{"compound": "rhombohedral ordered In0.4Sc0.6N", "space_group": "R3m, No. 160", "method": "optPBE-vdW", "computed lowest direct bandgap [eV]": 1.423}
{"compound": "hexagonal PtAg", "space_group": "P6_3/mmc, No. 194", "method": "PBEsol", "in-plane ρ_0 × λ (⊥ c) [10⁻¹⁶ Ω m²]": 7.320, "(ρλ)_c [10⁻¹⁶ Ω m²]": 14.15}
{"compound": "orthorhombic N2O (dinitrogen monoxide)", "space_group": "Pnma, No. 62", "system": "at 2 GPa", "method": "HSE06+D3", "computed band gap E_g [eV]": 7.45}
{"compound": "tetragonal IrRhCu2", "space_group": "P4mm, No. 99", "method": "PET-OMat-S (machine-learned potential)", "frequency of the lowest Γ-point optical mode (negative values denote imaginary frequencies) [cm⁻¹]": 112.1}
{"compound": "rhombohedral Sr2AgO2I", "space_group": "R-3m, No. 166", "method": "PET-MAD-S 1.6 (machine-learned potential)", "isotropic shear modulus μ (Hill approximation) [GPa]": 19.97, "polycrystalline Young's modulus (Hill) [GPa]": 52.89, "single-crystal elastic constant C11 [GPa]": 83.02, "single-crystal elastic constant C12 [GPa]": 36.77, "single-crystal elastic constant C13 [GPa]": 30.68, "single-crystal elastic constant C33 [GPa]": 89.23}
{"compound": "rhombohedral IrRh3P4S4", "space_group": "R3, No. 146", "method": "MACE-MPA-0 (machine-learned potential)", "isotropic shear modulus μ (Hill approximation) [GPa]": 94.95, "polycrystalline Young's modulus (Hill) [GPa]": 237.9, "max. Γ phonon freq. (computed cell) [cm⁻¹]": 401.3, "mixing energy relative to IrPS and RhPS in the P213 structure [meV atom⁻¹]": 1.308, "Hill-averaged Poisson ratio": 0.253, "polycrystalline P-wave velocity [km s⁻¹]": 6.585}
{"compound": "hexagonal Mo4ZnAlC2", "space_group": "P-6m2, No. 187", "method": "PET-MAD-S 1.6 (machine-learned potential)", "remark": "without LO-TO splitting", "highest Γ-point phonon frequency [cm⁻¹]": 610}
{"compound": "perovskite lanthanum yttrium oxide", "system": "biaxially strained by -1.2% in the (001) plane", "method": "DD-r²SCANH", "computed lowest direct bandgap [eV]": 7.300}
{"compound": "trigonal Ga2AlAs3", "space_group": "P-3m1, No. 164", "method": "PET-MAD-S 1.6 (machine-learned potential)", "remark": "without LO-TO splitting", "highest Γ-point phonon frequency [cm⁻¹]": 232}
{"compound": "tetragonal AgCu2AsSe4", "space_group": "I-42m, No. 121", "method": "MACE-MPA-0 (machine-learned potential)", "formation energy per atom [eV per atom]": -0.14}
{"compound": "trigonal ordered In0.25Al0.75N", "space_group": "P3m1, No. 156", "system": "[0001] axis strained uniaxially by +2%", "method": "PET-MAD-S 1.6 (machine-learned potential)", "strain energy [meV atom⁻¹]": 4.601, "uniaxial stress (tension positive) [GPa]": 6.372}
{"compound": "monoclinic ordered CdGe0.5Si0.5AsP", "space_group": "C2, No. 5", "method": "r2SCAN", "remark": "doubtful", "mean clamped-ion dielectric constant": 11.31, "mean long-wavelength refractive index": 3.364}
{"compound": "tetragonal IrPt2Sn", "space_group": "P4/mmm, No. 123", "method": "MVS", "near-Fermi-level density of states (DOS, window half-width ≈ 0.2 eV) [states/eV per atom]": 0.540, "average Fermi velocity [10⁵ m/s]": 3.132}
{"compound": "CsLuS2", "space_group": "R-3m", "method": "r²SCAN50", "computed band gap E_g [eV]": 5.48}
{"compound": "tetragonal Ag8Ga", "space_group": "I4/mmm, No. 139", "method": "SG4", "formation energy per atom [eV per atom]": -0.03}
{"compound": "CdGaAsS", "space_group": "R3m", "method": "PET-OMAD-S+D3(BJ) (machine-learned potential)", "frequency of the lowest Γ-point optical mode (negative values denote imaginary frequencies) [cm⁻¹]": 44.17}
{"compound": "rhombohedral NiPt", "space_group": "R-3m, No. 166", "lab value": "Ni0.5Pt0.5 (alloy, Fm-3m): ordered moment 0.28 μB (for Ni, magnetic diffuse neutron scattering)", "method": "LDA", "near-Fermi-level density of states (DOS, window half-width ≈ 0.2 eV) [states/eV per atom]": 1.619, "average Fermi velocity [10⁵ m/s]": 3.130, "degree of spin polarisation around E_F [%]": -64.89, "largest on-site spin moment [μB]": 0.749}
{"compound": "tetragonal SnC (tin carbide)", "space_group": "P4_2/mnm, No. 136", "method": "HSE06", "remark": "without LO-TO splitting", "highest Γ-point phonon frequency [cm⁻¹]": 716}
{"compound": "orthorhombic CsTlInNbTe4", "space_group": "I222, No. 23", "method": "LAK", "conduction-band effective mass [m_0]": 0.92}
{"compound": "monoclinic ordered MgVI1.5Br2.5", "space_group": "Cm, No. 8", "method": "PET-OMat-S+D3(BJ) (machine-learned potential)", "remark": "not the ground state", "formation energy per atom [eV per atom]": -1.27}
{"compound": "trigonal CGe12Si3", "space_group": "P3m1, No. 156", "method": "rVV10", "computed band gap E_g [eV]": 0.00}
{"compound": "tetragonal SrMg2AuGa", "space_group": "I4mm, No. 107", "method": "PBEsol", "near-Fermi-level density of states (DOS, window half-width ≈ 0.2 eV) [states/eV per atom]": 0.619, "direction-averaged Drude plasma frequency [eV]": 5.646, "Drude plasma frequency for light polarized in the basal plane [eV]": 5.506, "Drude plasma energy ħω_p along the c axis [eV]": 5.917, "mean ρ_0 × λ over crystal directions [10⁻¹⁶ Ω m²]": 11.17, "in-plane ρ_0 × λ (⊥ c) [10⁻¹⁶ Ω m²]": 10.64}
{"compound": "YMn2SiP", "space_group": "I4mm", "method": "MACE-MPA-0 (machine-learned potential)", "atomic volume [A^3/atom]": 14.9}
{"compound": "orthorhombic NbNiPt2", "space_group": "Pmmn, No. 59", "method": "N12", "formation energy per atom [eV per atom]": -0.62}